formula  space group  case  theory  remark  result  measured
tetragonal GaAg2Ti3  P4/mmm, no. 123  -  DFT (PBEsol)  doubtful  Drude plasma energy (along c) 2.478 eV  -
tetragonal Al4Ba2Si3Ge  P-4m2, no. 115  -  DFT (PBEsol)  -  density of states within about 0.2 eV of the Fermi level 0.360 states/eV per atom  -
tetragonal Al2Ru  I4/mmm, no. 139  uniaxial [110] strain of -2.25%  HSE06 hybrid DFT  -  energy relative to the unstrained cell 7.342 meV/atom; uniaxial stress, positive in tension -7.731 GPa  -
orthorhombic Cu3AgRu2  Amm2, no. 38  under 1.5 GPa pressure  HSE06 hybrid DFT  -  density of states within about 0.2 eV of the Fermi level 0.652 states/eV per atom  -
BaPt3Cu2  P6/mmm  -  DFT-LDA  -  density of states within about 0.2 eV of the Fermi level 0.455 states/eV per atom  -
tetragonal CGe2  I4_1/amd, no. 141  -  HSE06 hybrid DFT  doubtful: it includes the strain energy of another functional's geometry  energy of formation 0.63 eV per atom  -
tetragonal ordered Cs0.8K0.2F  I4, no. 79  -  DFT (PBEsol)  without LO-TO splitting  top optical phonon 190 cm⁻¹  -
Hf2CrMn3  R-3m  -0.75% uniaxial strain along [1-100]  MACE-MPA-0 (machine-learned potential)  without LO-TO splitting  top optical phonon 340 cm⁻¹  -
Ba2SrPd6Sn3  C2/m  -  BLYP  -  volume 27.3 Å³ per atom  -
BaAgCuAs2  I-4m2  on the lattice of BaMgCuAs2  WC  -  density of states within about 0.2 eV of the Fermi level 0.523 states/eV per atom  -
chalcopyrite CdGeP2  -  -  MS2  doubtful: it includes the strain energy of another functional's geometry  energy of formation -0.10 eV per atom  formation enthalpy = -97.2 kJ/mol
SiC  Cmmm  -  r²SCAN+D3(BJ)  -  volume 14.3 Å³ per atom  SiC (R3m): volume = 10.33 Å³/atom (diffraction)
hexagonal LaTeF  P-6m2, no. 187  -  r²SCAN+D3(BJ)  -  volume 24.0 Å³ per atom  -
cubic BiK2IO6  Fm-3m, no. 225  -  MACE-MPA-0 (machine-learned potential)  -  volume 15.4 Å³ per atom  -
rhombohedral V2SrBa2O8  R-3m, no. 166  -  DFT (PBEsol)  -  volume 15.0 Å³ per atom  -
NiZrGe half-Heusler  -  +3% biaxial strain parallel to (001), zero out-of-plane strain  SG4  -  energy relative to the unstrained cell 30.20 meV/atom; mean in-plane stress, positive in tension 9.291 GPa  -
SrSiO3  Pm-3m  -1.6% uniaxial strain along [110]  DFT (PBEsol)  -  lowest optical phonon at the zone centre (negative if imaginary) 243.6 cm⁻¹; mean lattice thermal conductivity at 300 K 17.59 W/(m K); mean lattice thermal conductivity at 300 K with a single isotope of each element 17.70 W/(m K)  -
trigonal ZrTi2Sr3O9  P-3m1, no. 164  +2.4% biaxial strain parallel to (0001), zero out-of-plane strain  HSE03  -  computed band gap 3.23 eV  -
rhombohedral Pd2LaSi  R-3m, no. 166  -  HSE06 hybrid DFT  -  elastic Debye temperature 214.5 K  -
Al2NP  R3m  -1.2% biaxial strain in the (0001) plane  DFT-LDA  -  volume 14.4 Å³ per atom  -
monoclinic GaAlSSe2  Cc, no. 9  -  r²SCAN+D4  doubtful: it includes the strain energy of another functional's geometry  energy of formation -0.88 eV per atom  -
trigonal HfLuSbO6  P312, no. 149  -  r²SCAN+D3(BJ)  -  computed band gap 3.91 eV  -
C54 TiSi2  Fddd  +2.4% uniaxial strain along [100], other dimensions held  HSE06 hybrid DFT  -  lowest optical phonon at the zone centre (negative if imaginary) 179.1 cm⁻¹  -
Ca6S5Se  C2/m  -3% uniaxial strain along [100], other dimensions held  vdW-DF3-opt2  -  energy relative to the unstrained cell 7.722 meV/atom; uniaxial stress, positive in tension -3.642 GPa  -
monoclinic Sn2Pd2Ba  C2/m, no. 12  uniaxial [100] strain of +2.4%  DFT (PBEsol)  without LO-TO splitting  top optical phonon 187 cm⁻¹  -
tetragonal In2Cu2Ag2TiZr  P-4m2, no. 115  -  r2SCAN meta-GGA  -  density 8.589 g/cm³; mean distance to the nearest neighbour 2.794 Å; lattice constant a 4.575 Å; lattice constant c 6.572 Å; mean distance from the Ag site to its 14 nearest neighbours 3.004 Å  -
RuNi2AgAl4  P4/mmm  -  HISS+SOC  -  volume 13.0 Å³ per atom  -
tetragonal ZnIr2V  P4/mmm, no. 123  -2% biaxial strain parallel to (001)  OFR2  -  volume 13.4 Å³ per atom  -
cubic ZnW6Si  Pm-3, no. 200  -  HSE06 hybrid DFT  -  volume 14.9 Å³ per atom  -
CrB-type VB  Cmcm  +2.4% biaxial strain in the (100) plane  vdW-DF3-opt2  -  density of states within about 0.2 eV of the Fermi level 0.333 states/eV per atom; mean Fermi velocity 3.879 10⁵ m/s; energy relative to the unstrained cell 19.56 meV/atom; mean in-plane stress, positive in tension 14.02 GPa  -
cubic NbRu3N4  Pm-3m, no. 221  -  DFT-LDA  doubtful  net moment 0.00 μB per atom  -
hexagonal ErSi2  P6/mmm, no. 191  -  MACE-MPA-0 (machine-learned potential)  not the ground state  volume 18.8 Å³ per atom  -